Calculated properties

Mo3Sb7 (molybdenum antimonide) (Im-3m, #229) (at a pressure of 2 GPa) was studied in PBE, where its a-axis lattice constant equals 9.608 Å, its mass density equals 8.539 g cm⁻³, its average nearest-neighbor distance ⟨d_NN⟩ equals 2.811 Å, its distance from molybdenum to the closest atom in its first coordination shell equals 2.799 Å, its longest Mo–neighbour distance in the first coordination sphere equals 3.028 Å and its relative change in volume ΔV/V_0 equals -1.775 %. In the lab, Mo3Sb7 (Ir3Ge7 type, Im-3m) at ambient pressure shows a = 9.591 Å.
Within rev-vdW-DF2, MgN2 (I4/mmm) is found to have a density of states within about 0.2 eV of the Fermi energy of 0.547 states/eV per atom and an average v_F of 3.913 10⁵ m/s.
Within WC, Li5TiNAs2 (P4/mmm, #123) is found to have a density of states within about 0.2 eV of the Fermi energy of 0.155 states/eV per atom.
Within PBEsol, MgGaAlSe4 (I-4, #82) (at a pressure of 4 GPa) is found to have a wavenumber of the lowest-lying optical phonon at the Brillouin zone centre (negative if imaginary) of 78.40 cm^-1, an average high-frequency dielectric constant of 6.745, an orientationally averaged refractive index in the long-wavelength limit of 2.597 and an optical anisotropy Δn (n_e − n_o) of 0.028.
YTaO4 (yttrium tantalate) (P-4m2, #115) (at a pressure of 9 GPa) was studied in PBE, where its volume equals 11.1 Å^3/atom. Experiment gives YTaO4 (P2/c) at ambient pressure a volume of 12.25 Å³/atom (diffraction).
Within HSE06, a sheet of Sb2TaNbTe8 is found to have a calculated E_g of 0.00 eV.
Within PET-OMat-S (machine-learned potential), TiTa4NbC6 (P3m1, #156) is found to have a Voigt–Reuss–Hill shear modulus of 177.7 GPa, a Hill-averaged Young's modulus of 444.7 GPa, an elastic stiffness constant C11 of 527.8 GPa, an elastic stiffness constant C12 of 172.4 GPa, an elastic stiffness constant C13 of 199.3 GPa and an elastic stiffness constant C33 of 487.8 GPa.
Ge3SiO8 (P2/m, #10) (ε_biax = +1.6% in the (010) plane) was studied in PBEsol, where its a-axis lattice constant equals 4.444 Å, its lattice constant b equals 2.818 Å, its unit-cell edge length c equals 8.911 Å, its mass density equals 5.564 g cm⁻³, its average nearest-neighbor distance ⟨d_NN⟩ equals 1.851 Å and its distance from oxygen to the closest atom in its first coordination shell equals 1.819 Å.
LiCdPtSn (F-43m, #216) was studied in PET-MAD-S 1.6 (machine-learned potential), where its volume equals 17.3 Å^3/atom.
CoNiSi4 (R-3m, #166) (+3% [0001] uniaxial strain, lateral dimensions fixed) was studied in rev-vdW-DF2, where its density of states within about 0.2 eV of the Fermi energy equals 0.208 states/eV per atom, its ΔE vs. the undeformed cell equals 9.227 meV atom⁻¹ and its uniaxial stress (+ tensile, − compressive) equals 7.375 GPa.
TiW2NbSi4 (Pmm2, #25) (uniaxial [010] strain of -1%) was studied in BLYP (remark: doubtful: it relaxed to a cell whose proportions differ from the given one's by over 8%), where its volume equals 16.1 Å^3/atom.
Within PBEsol, CaPb3S2Se2 (R-3m) is found to have a hole effective mass (harmonic mean over directions) of 0.170 mₑ.
Within PBEsol, Hf5Zr3N8 (Cm, #8) (uniaxial [010] strain of -3%) is found to have a volume of 11.4 Å^3/atom.
Within LDA, ZnGe2SnO5 (P3m1, #156) (remark: doubtful: it relaxed to a cell whose proportions differ from the given one's by over 8%) is found to have a volume of 13.4 Å^3/atom.
MgAg6Cl8 (Fm-3m, #225) ((110) biaxial strain, ε_∥ = +1.6%, ε_⊥ = 0) was studied in PBEsol, where its average nearest-neighbor distance ⟨d_NN⟩ equals 2.635 Å, its distance from chlorine to the closest atom in its first coordination shell equals 2.526 Å and its longest Cl–neighbour distance in the first coordination sphere equals 2.795 Å.
Fe8Co7Ni (P4/mmm, #123) (ε_biax = +0.5% in the (001) plane) was studied in PBE, where its volume equals 11.6 Å^3/atom.
KLaO2 (R-3m, #166) (ε_biax = +3.6% in the (10-10) plane) was studied in PBEsol+D3(BJ), where its average electron effective mass equals 0.81 mₑ.
Within rVV10, Ga2TeSe (P-6m2, #187) (at a pressure of 4 GPa) is found to have a volume of 25.8 Å^3/atom.
Within rSCAN, gamma-copper(I) bromide is found to have an incompressibility of 49 GPa. Experiment gives it a bulk modulus of 39 GPa (zincblende).
Within r2SCAN, AlB2 (aluminum diboride) (P6/mmm, #191) is found to have a ΔE_f of -0.05 eV atom⁻¹. When it is measured, the formation enthalpy is -16 kcal/mol (298 K).
Within GLLB-SC, Al2Se3 (aluminum selenide) (R3, #146) ((0001) biaxial strain, ε_∥ = +2.25%, ε_⊥ = 0) is found to have an average electron effective mass of 0.21 mₑ.
Within r2SCAN, γ-MoNi3 is found to have a mass density of 9.768 g cm⁻³, an average nearest-neighbor distance ⟨d_NN⟩ of 2.482 Å, an a-axis lattice constant of 4.202 Å, a lattice constant b of 4.978 Å, a unit-cell edge length c of 4.421 Å and a mean bond length between the Mo site and its 12 nearest neighbours of 2.542 Å. Experiment gives it a = 4.228, b = 5.064, c = 4.448 Å (diffraction, on the paper's own axes).
Within PET-OMAD-S+D3(BJ) (machine-learned potential), Ga8SeS7 (P3m1, #156) is found to have a wavenumber of the lowest-lying optical phonon at the Brillouin zone centre (negative if imaginary) of 17.55 cm^-1.
Within PBE+D3, LiOH (R3m) is found to have a volume of 7.7 Å^3/atom. In the lab, LiOH (P4/nmm) shows a volume of 9.08 Å³/atom (diffraction).